Computed values

At the HSE06+D3 level, GeBr4 (I-42m) (at 1.5 GPa) shows an atomic volume of 31.9 Å^3/atom. In experiments on GeBr4 (P21/c) at ambient pressure, the volume is 34.68 Å³/atom (93 K, diffraction).
According to r2SCAN+D3(BJ), GeSeTe (P1) has a unit cell dimension a of 3.858 angstrom, a b lattice parameter of 6.472 angstrom, a c lattice constant of 7.583 angstrom, a mass density of 5.130 g/cm³ and a ⟨dNN⟩ of 2.451 angstrom. In the lab, GeSeTe (β) shows a density of 5.2 g/cm³ (after shock compression).
According to vdW-DF3-opt1, MgIn2ZrN4 (Pmm2) (remark: doubtful: it includes the strain energy of another functional's geometry) has an enthalpy of formation of -0.70 eV per atom.
According to PET-MAD-S 1.6 (machine-learned potential), ZrNbMo2Si2 (Pmn21) has a compression modulus of 169 GPa.
According to PBEsol, Cd5Hg2Te7 (R3m) (+3% (0001) biaxial strain) (remark: doubtful: the gap is so narrow that the bands may be crossed or inverted) has a theoretical bandgap of 0.08 eV.
At the r²SCAN level, ZnSiSe (P3m1) (external pressure of 1 GPa) shows an atomic volume of 18.2 Å^3/atom.
According to PBEsol, Pt5Ga3 (Pbam) has a compression modulus of 214 GPa.
At the PET-OMAD-S (machine-learned potential) level, BaIn2 (P6/mmm) shows a polycrystalline shear modulus in the Voigt-Reuss-Hill approximation of 16.33 GPa, a Hill-averaged Young's modulus of 40.95 GPa, a VRH Poisson's ratio of 0.254, a polycrystalline longitudinal sound velocity of 2.838 km s⁻¹, a shear sound speed (polycrystalline) of 1.631 km s⁻¹ and a ΘD (elastic) of 168.0 K.
At the optPBE-vdW level, Pb2ScBiO6 (R-3) (remark: doubtful) shows a harmonic average of the effective mass of holes over crystal directions of 1.559 m₀.
At the r²SCAN level, MnCo5Al4 (P4/mmm) (external pressure of 5 GPa) shows a total magnetic moment per atom of 0.47 μ_B/atom.
At the HSE06 level, Be3Cd3SeTe5 (P3m1) (on the lattice of Be3Zn3SeTe5) shows an electron effective mass of 0.24 m₀.
At the HSE06+D3(BJ) level, CrIrTe (Cmcm) (external pressure of 4 GPa) shows a density of states within about 0.2 eV of the Fermi energy of 0.249 states/eV per atom.
At the r²SCAN level, Hf3Mn2Pd (P4/mmm) (+2% (110) biaxial strain) (remark: doubtful) shows a total energy per atom referenced to zero strain of 10.88 meV atom⁻¹.
At the PET-MAD-S 1.6 (machine-learned potential) level, Al3P2As (C2/m) (C2/m-type ordering) shows a polycrystalline shear modulus in the Voigt-Reuss-Hill approximation of 60.60 GPa, a Hill-averaged Young's modulus of 150.6 GPa, a largest normal-mode wavenumber at the simulation cell's Brillouin-zone center of 346.2 1/cm, a ΔE vs. Immm order of -0.484 meV atom⁻¹, a VRH Poisson's ratio of 0.242 and a polycrystalline longitudinal sound velocity of 7.059 km s⁻¹.
At the MACE-MPA-0 (machine-learned potential) level, Zr4PtCu (I422) (-1% biaxial strain in the (100) plane) shows a total energy per atom referenced to zero strain of 1.468 meV atom⁻¹ and an average in-plane stress (tensile positive) of -1.199 GPa.
At the DD-r2SCANH level, KIrSe2 (R-3m) (at the lattice parameters of KIrS2) shows a theoretical bandgap of 1.97 eV.